Simulation summary

## Ni7Ge2Si2 (P3m1), at 8 GPa
AM05 results
theoretical energy gap: 0.00 eV

## cubic Sn4Ni5Co3V4 (P-43m, no. 215)
PBE results
formation energy: -0.08 eV atom⁻¹

## Sn2ZrHfSe8, sheet
LDA (VWN) results
density of electronic states g(E) within roughly 0.2 eV on either side of the Fermi level: 0.199 states/eV per atom

## orthorhombic PbLaLiP2 (Pmmm, no. 47)
PBEsol results
crystallographic density D_x: 6.483 g/cm3
mean NN distance: 2.675 angstrom
lattice parameter a: 4.029 angstrom
lattice parameter b: 4.127 angstrom
c lattice constant: 6.393 angstrom
⟨d_NN⟩ (Pb site, 8-fold coordination): 2.903 angstrom

## rhombohedral SnCs4GeCl12 (R-3m, no. 166)
LDA results
electron effective mass: 0.57 m_0

## triclinic Sn2Si7C (P1, no. 1), ε_biax = +1.2% in the (001) plane
r2SCAN results
lattice parameter a: 3.868 angstrom
lattice parameter b: 5.511 angstrom
c lattice constant: 10.18 angstrom
crystallographic density D_x: 3.612 g/cm3
mean NN distance: 2.247 angstrom
minimum first-shell coordination distance d_min of Si: 1.921 angstrom

## SnVSe4, sheet
WC results
total magnetic moment per atom: 0.13 μ_B/atom

## LaTa3O9 (C2/m), +1% uniaxial strain along [010]
SevenNet-0 (machine-learned potential) results
strain energy: 0.842 meV per atom
applied uniaxial stress (σ > 0 for tension): 1.882 GPa

## CdHgZn2S4 (P3m1), at 8 GPa
MACE-MPA-0 (machine-learned potential) results
mean atomic volume: 21.0 Å³ per atom

## trigonal CrAuSe2 (P-3m1, no. 164)
r2SCAN+rVV10 results
total magnetic moment per atom: 0.76 μ_B/atom

## monoclinic Mo2NbTi (P2/m, no. 10)
revPBE results
theoretical energy gap: 0.00 eV

## Ca3Hf3Al2C2 (P-4m2)
PBE results
crystallographic density D_x: 5.927 g/cm3
mean NN distance: 2.494 angstrom
lattice parameter a: 4.657 angstrom
c lattice constant: 9.477 angstrom
mean distance between the Ca site and its first-shell neighbors: 2.914 angstrom

## hexagonal Ti5HfN6 (P-6m2, no. 187)
PBE results
mean atomic volume: 10.0 Å³ per atom

## hexagonal tungsten silicide, ε_biax = -1% in the (11-20) plane
r2SCAN results
perpendicular strain ε_⊥ along the (11-20) normal: 0.515 %

## B1 silver monochloride, uniaxial [001] strain of +3%
LDA results
remark: without LO-TO splitting
highest phonon wavenumber at q = 0 (without LO–TO splitting): 146 cm^-1
experiment: unstrained AgCl (Fm-3m): highest zone-centre phonon 119 cm⁻¹ (25 K, far-infrared reflection)

## monoclinic MnTiS4 (P21/c, no. 14)
LDA results
remark: doubtful
mean atomic volume: 15.1 Å³ per atom

## Cd2SeTe (P-6m2)
MACE-MPA-0 (machine-learned potential) results
formation energy: -0.36 eV atom⁻¹

## wurtzite gallium mononitride
PBE results
crystallographic density D_x: 5.894 g/cm3
mean NN distance: 1.969 angstrom
lattice parameter a: 3.222 angstrom
c lattice constant: 5.248 angstrom
⟨d_NN⟩ (Ga site, 4-fold coordination): 1.971 angstrom
experiment: density 6.15 g/cm³ (298 K), a = 3.189, c = 5.182 Å (hexagonal, 300 K)

## orthorhombic AlBN2 (Pmma, no. 51), at a pressure of 3 GPa
rev-vdW-DF2 results
longest N–X distance (X = first-shell neighbor): 1.533 angstrom
volumetric strain: -7.936 %

## trigonal ordered Cd0.5Zn0.5S (P3m1, no. 156), same cell size and shape as CdZnSe2
Stillinger-Weber (force field) results
compression modulus: 52 GPa

## monoclinic Al6Se5S (Cm, no. 8)
PBE+D3(BJ) results
remark: doubtful
electron effective mass: 0.43 m_0

## trigonal InZr2S3 (P-3m1, no. 164)
MACE-MPA-0 (machine-learned potential) results
mean atomic volume: 21.3 Å³ per atom

## tetragonal Ru2LaKO6 (P4/mmm, no. 123)
SevenNet-0 (machine-learned potential) results
compression modulus: 151 GPa

## monoclinic HfSnSi2O8 (Cm, no. 8)
mBJ results
electron effective mass: 0.51 m_0

## monoclinic ZrSi5N8 (Pm, no. 6), ε_biax = -1.6% in the (100) plane
GFN1-xTB (tight binding) results
strain energy: 4.670 meV per atom
average in-plane stress (tensile positive): -3.934 GPa

## cubic PtLu2Li (Fm-3m, no. 225), +1.6% uniaxial deformation along [001], cell otherwise fixed
PBEsol results
density of electronic states g(E) within roughly 0.2 eV on either side of the Fermi level: 0.713 states/eV per atom
mean Fermi velocity ⟨v_F⟩: 3.166 10⁵ m/s
strain energy: 1.881 meV per atom
applied uniaxial stress (σ > 0 for tension): 2.137 GPa

## Ca6MnN5 (P63/mcm), no spin
PBEsol results
total energy relative to the ferromagnetically initialized calculation: 709.8 meV per Mn atom

## α-quartz silicon(IV) oxide, ε_biax = -0.5% in the (0001) plane
PET-OMAD-S+D3(BJ) (machine-learned potential) results
mean atomic volume: 12.2 Å³ per atom
experiment: unstrained SiO2 (P3221): volume 12.57 Å³/atom (diffraction)

## trigonal V2NiRb3O8 (P-3m1, no. 164)
PBE+U results
lattice parameter a: 5.879 angstrom
c lattice constant: 7.874 angstrom

## Zn6WO8 (Fm-3m)
LDA results
remark: doubtful
polycrystalline longitudinal elastic wave velocity v_l: 5.153 km/s
polycrystalline transverse sound velocity: 2.499 km/s
elastic Debye temperature θ_D: 382.6 K

## tetragonal strontium aluminum tantalate (Sr2AlTaO6) (P4/mmm, no. 123)
SCAN results
directional harmonic mean hole mass ⟨1/m_h*⟩⁻¹: 1.262 m_0

## Sb2Al3As5 (R3m)
PBE results
mean atomic volume: 27.5 Å³ per atom